We ran HSE03 on La2NiTe [R-3m] and found that its V/N is 29.8 Å^3/atom.
We ran r²SCAN on low-pressure Mg3BN3 ((0001) plane strained biaxially by -2%) and found that its V/N is 12.0 Å^3/atom. When unstrained Mg3BN3 (P63/mmc) is measured, the volume is 12.46 Å³/atom (diffraction).
We ran rigid-ion Morse (force field) on rutile SnO2 [P4_2/mnm] ((110) plane strained biaxially by +1.2%) and found that its V/N is 12.2 Å^3/atom. In experiments on unstrained SnO2 (P42/mnm), the volume is 11.92 Å³/atom (diffraction).
We ran SevenNet-l3i5 (machine-learned potential) on Ti4Nb7Mo [I4/mmm] and found that its V/N is 17.6 Å^3/atom.